With r²SCAN+rVV10, we obtain for a Cu-on-Hf substitution (13-fold site) in Hf3Te2 (No. 139) (1 of 15 replaced) a DOS near EF (about ±0.4 eV) of 0.511 states/eV per atom.

Calculations on Co5Ni2Al7 (No. 12) with HSE06 hybrid DFT yield a DOS near EF (about ±0.4 eV) of 0.258 states/eV per atom, a spin polarization near the Fermi level of 3.96 % and a largest atomic spin magnetic moment of 1.206 Bohr magnetons.

With HSE06 hybrid DFT, we obtain for neutral antisite Ru on the Ni sublattice in RuNi4Al5 (No. 83) (30-atom supercell) a DOS near EF (about ±0.4 eV) of 0.317 states/eV per atom.

With r2SCAN meta-GGA, we obtain for a Zr-on-Ti substitution in TiNiCuZn (No. 216) (1 of 8 replaced) a DOS near EF (about ±0.4 eV) of 0.669 states/eV per atom.

Calculations on a Ge-on-Si substitution in Nb4SiC2P (No. 187) (1 of 4 replaced) with GGA-PBEsol yield a DOS near EF (about ±0.4 eV) of 0.366 states/eV per atom.

Calculations on neutral antisite Mo on the Zr sublattice (site 1 of 2) in Zr2TaMoC4 (No. 1) (32-atom supercell) with GGA-PBEsol yield a DOS near EF (about ±0.4 eV) of 0.337 states/eV per atom.

Calculations on 1T-TiSe2 with TPSS yield a DOS near EF (about ±0.4 eV) of 0.338 states/eV per atom.

Calculations on Zr2Nb9 (No. 12) with DFT-LDA yield a DOS near EF (about ±0.4 eV) of 1.382 states/eV per atom.

With GGA-PBEsol, we obtain for NiPt (No. 10) a DOS near EF (about ±0.4 eV) of 1.490 states/eV per atom, a spin polarization near the Fermi level of -39.07 % and a largest atomic spin magnetic moment of 0.745 Bohr magnetons. In the lab, Ni0.5Pt0.5 (alloy, Fm-3m) shows an ordered moment of 0.28 μB (for Ni, magnetic diffuse neutron scattering).

Calculations on Pd3Ge (I4/mcm) with MS-PBEl yield a DOS near EF (about ±0.4 eV) of 0.340 states/eV per atom.

With r²SCAN+rVV10, we obtain for a Si-on-Ge substitution in CrCoGe (No. 194) (1 of 12 replaced) a DOS near EF (about ±0.4 eV) of 0.561 states/eV per atom, a spin polarization near the Fermi level of 22.00 %, a net spin magnetisation per cell of 39.65 Bohr magnetons and a largest atomic spin magnetic moment of 2.849 Bohr magnetons.

With vdW-DF3-opt2, we obtain for Nb8Ni3Pt (No. 107) a DOS near EF (about ±0.4 eV) of 0.885 states/eV per atom and a ΔE_mix vs. P4/nmm Nb2Pt and P4/nmm Nb2Ni of -1.203 meV/atom.

Calculations on Pt4CoCuAl6 (No. 139) with AM05 yield a DOS near EF (about ±0.4 eV) of 0.359 states/eV per atom.

Calculations on Sc2Pd2Sn (No. 127) with optB88-vdW yield a DOS near EF (about ±0.4 eV) of 0.599 states/eV per atom.

Calculations on neutral interstitial K in KTlAu2Te2 (No. 164) (24-atom supercell) with HSE06 hybrid DFT yield a DOS near EF (about ±0.4 eV) of 0.134 states/eV per atom.

With SCAN+rVV10, we obtain for a neutral Ca-on-Ba antisite in BaCaCuBiO5 (P4mm) (36-atom cell) a DOS near EF (about ±0.4 eV) of 0.211 states/eV per atom, a net spin magnetisation per cell of 0.008 Bohr magnetons and a largest atomic spin magnetic moment of 0.003 Bohr magnetons.